Calculated properties

Calculations on LiVS2 in C2/m with optB88-vdW yield a DOS near EF (about ±0.4 eV) of 0.566 states/eV per atom and a max. atomic spin moment ms of 1.123 μB.
Calculations on SrCu3InS4 in Ama2 with PBEsol yield a directionally averaged hole effective mass (harmonic mean) of 0.743 m₀.
Calculations on orthorhombic carbon disulfide in Pbcn (under 0.5 GPa pressure) with CHGNet 0.3.0+D3(BJ) (machine-learned potential) yield a V/N of 26 Å^3/atom.
With LDA, we obtain for tetragonal ordered Mg₀.₅Zn₀.₅O in I-42d (+0.75% (001) biaxial strain) a computed Eg^dir of 2.111 eV. When Mg0.5Zn0.5O (alloy, P63mc) is measured, the band gap is 4.5 eV (film).
Calculations on Ni2In-type MnFeGe in P63/mmc with r²SCAN (remark: doubtful: the cells may differ in a second way, such as a distortion that only some of them made, so their differences needn't come from the stated change) yield a smallest first-neighbour distance of manganese of 2.638 Å.
With r²SCAN, we obtain for PdAu5Ni4 in Cmmm a net magnetic moment μ of 0.3 Bohr magnetons per atom.
Calculations on Mn4GaAlN2 in P-6m2 with HSE06 yield a computed Eg of 0.0 eV.
With PET-MAD-S 1.6+D3(BJ) (machine-learned potential), we obtain for Ga2IBr in C2/m (-2.4% biaxial strain in the (001) plane) an E_strained − E_unstrained of 6.413 meV/atom and a ⟨σ∥⟩ (tension positive) of -1.292 GPa.
With HSE06+D3, we obtain for orthorhombic selenium trioxide in Cmcm a computed Eg^dir of 4.269 eV.
With GW (G0W0 from r²SCAN), we obtain for rhombohedral CuInO₆Si₂ in R3 (-0.5% (0001) biaxial strain) a computed Eg^dir of 2.368 eV.
Calculations on tetragonal Cu₉Mn₂Sb in P4/mmm with PBEsol+SOC yield a DOS near EF (about ±0.4 eV) of 0.534 states/eV per atom, a max. atomic spin moment ms of 3.647 μB and a maximum absolute site-resolved orbital moment m_orb of 0.012 μB.
With PBEsol, we obtain for rhombohedral C₃SiZr₈ in R-3m (under 4 GPa pressure) a V/N of 18 Å^3/atom.
With PET-OMat-S (machine-learned potential), we obtain for cubic MgNi₄Y in F-43m (under uniaxial strain of +2% in the [110] direction, other dimensions fixed) an E_strained − E_unstrained of 3.567 meV/atom and a uniaxial stress (tension positive) of 3.936 GPa.
With PBEsol, we obtain for rhombohedral Al₇As₂P₅ in R3m a V/N of 21 Å^3/atom.
Calculations on cubic Ir₃Ru in Pm-3m with PET-OMat-S (machine-learned potential) yield a compression modulus of 326 GPa. In the lab, Ir0.75Ru0.25 (alloy, Fm-3m) shows a bulk modulus of 332 GPa (X-ray diffraction in a diamond anvil cell).
With r²SCAN, we obtain for Ir2Rh3Ag in P3m1 (+0.75% uniaxial strain along [0001]) an avg. transverse strain εT of -0.205 %.